TiV2H4 (I4_1/a) / GGA-PBE / formation energy from the elements: -0.28 eV atom⁻¹
lithium (Fm-3m) / GGA-PBE / Hill-averaged Poisson ratio: 0.318; vs expt.: Li (bcc, Im-3m): Poisson's ratio 0.36 (298 K)
Si7Ge (R3), gallium dopant on a germanium site, site fraction 1/4 / GGA-PBE / density of states N(E) averaged over approximately EF ± 0.4 eV: 0.132 states/eV per atom
BiSbTe3 (R3m), 2D sheet, thickness of 2 layers / r2SCAN+rVV10 (remark: doubtful) / ionisation energy: 4.86 eV
TiMo2TaS8 (Pmm2), neutral missing molybdenum atom (site 2 of 2), calculated in a cell of 24 atoms / rev-vdW-DF2 / density of states N(E) averaged over approximately EF ± 0.4 eV: 0.541 states/eV per atom
Sn4GeCSi10 (Pm) / GGA-PBEsol (remark: doubtful: it includes the strain energy of another functional's geometry) / formation energy from the elements: 0.22 eV atom⁻¹
BiSbS3 (C2/m), 2D sheet, thickness of 2 layers / r2SCAN+D3(BJ) / conduction-band effective mass: 0.16 m_e
Ca2CuO2Br2, neutral missing calcium atom in a sheet, calculated in a cell of 28 atoms / r²SCAN (remark: doubtful) / density of states N(E) averaged over approximately EF ± 0.4 eV: 0.230 states/eV per atom
Li4Cu2AgAl (R-3m), (11-20) surface, 10.6 Å film / GGA-PBEsol / work function: 3.38 eV
zirconium titanate (I-4m2), (100)-oriented surface, thickness t = 5.9 Å / GGA-PBE / ionisation energy: 6.63 eV
copper(I) iodide (P3m1), 2D sheet, thickness of 2 layers / LDA / calculated minimum vertical band gap: 1.730 eV; vs expt.: bulk CuI (γ, F-43m): band gap 3.1 eV (direct)
HfSSe, 2D sheet / GGA-PBEsol / ionisation energy: 5.67 eV
TaNbAl6 (Cmmm), neutral Nb-on-Ta antisite, under -0.75% of biaxial strain in the (010) plane ({001} on the underlying tetragonal axes), 32-atom cell / GGA-PBEsol / density of states N(E) averaged over approximately EF ± 0.4 eV: 0.161 states/eV per atom
Li2TaNbO6 (R3) / HSE06@PBE / calculated largest gap near EF: 5.982 eV / calculated HOMO-LUMO energy gap ΔEHL: 5.982 eV
3R-tantalum carbosulfide / PBE+D3(BJ) / cell volume per atom: 15.4 Å³/atom
rhombohedral antimony, substitutional tellurium, site fraction 1/32 / LDA (remark: doubtful: it includes the strain energy of another functional's geometry) / substitution energy E_sub: 0.20 eV
VMoC2 (R-3m), (10-10)-oriented surface, thickness t = 5.2 Å / GGA-PBEsol / mean nearest-neighbor separation: 1.942 Å / height difference between the highest and lowest nuclei in the film: 4.241 Å / shortest nearest-neighbor distance: 1.857 Å
GaAlO3 (R-3) / HSE06@PBE / calculated band gap Eg: 5.48 eV; vs expt.: GaAlO3 (alloy, R-3c): band gap 6.45 eV (film, XPS energy-loss onset)
Si9Ge3N16 (P1) / LDA / density: 3.832 g cm⁻³ / mean nearest-neighbor separation: 1.731 Å / lattice parameter a: 5.664 Å / b: 7.824 Å / length of lattice vector c: 7.837 Å / average distance d_avg from Ge to the 4 nearest atoms: 1.822 Å
CsRbBrI (I4/mmm) / PET-OMat-S (machine-learned potential) / cell volume per atom: 44.1 Å³/atom
Fe3CoB2 (Fmm2) / MACE-MPA-0 (machine-learned potential) (remark: without LO-TO splitting) / maximum zone-center phonon frequency (no LO-TO splitting): 527 cm^-1
IrCoNiSi6 (I4mm), (100) surface, 7.7 Å film / revPBE (remark: doubtful: it includes the strain energy of another functional's geometry) / surface energy σ: 1.32 J m-2
Mg2ZnSi2 (P2/c), (001)-oriented surface, thickness t = 13.3 Å / PBE+D4 / density of states N(E) averaged over approximately EF ± 0.2 eV: 0.194 states/eV per atom
FeCoNi (P3m1) / LDA / density of states N(E) averaged over approximately EF ± 0.4 eV: 1.338 states/eV per atom / spin polarisation near the Fermi level: -35.36 % / largest on-site spin moment: 2.247 μ_B